Simulation summary

| formula | symmetry | case | theory | atomic volume [Å³/atom] | experimental value |
|---|---|---|---|---|---|
| Cd$_{3}$MgB$_{8}$ | P6/mmm | - | DFT (r2SCAN) | 10.7 | - |
| Ti$_{2}$Hf$_{2}$As | P$\bar{3}$m1 | - | DFT (r2SCAN) | 19.8 | - |
| BAlN2 | R3m | - | PET-OMAD-S (machine-learned potential) | 8.2 | - |
| PbTi$_{2}$Zr$_{2}$Sb | I4mm | - | MACE-MPA-0 (machine-learned potential) | 21.2 | - |
| CaCs$_{2}$I$_{4}$ | I4/mmm | +1.6% isotropic strain within the (001) plane | DFT (PBEsol) | 50.4 | - |
| AgCu$_{3}$K$_{2}$Cs$_{2}$ | Pmm2 | - | AM05 | 37.1 | - |
| AlLiS$_{2}$ | I$\bar{4}$2d | - | rSCAN | 19.8 | - |
| Sr$_{4}$SeTe$_{3}$ | Cmmm | - | GAM | 38.0 | - |
| GaAl$_{3}$O$_{4}$ | P1 | - | DFT (PBEsol) | 14.9 | - |
| CdLi$_{2}$GeSe$_{2}$Te$_{2}$ | Fmm2 | -1% isotropic strain within the (010) plane | DFT (PBEsol) | 26.6 | - |
| CrB-type VB | - | - | PET-OMAD-S (machine-learned potential) | 8.9 | volume = 9.43 Å³/atom (diffraction) |
| α-Sn | Fd$\bar{3}$m | - | GFN1-xTB (tight binding) | 34.4 | volume = 34.19 Å³/atom (diffraction) |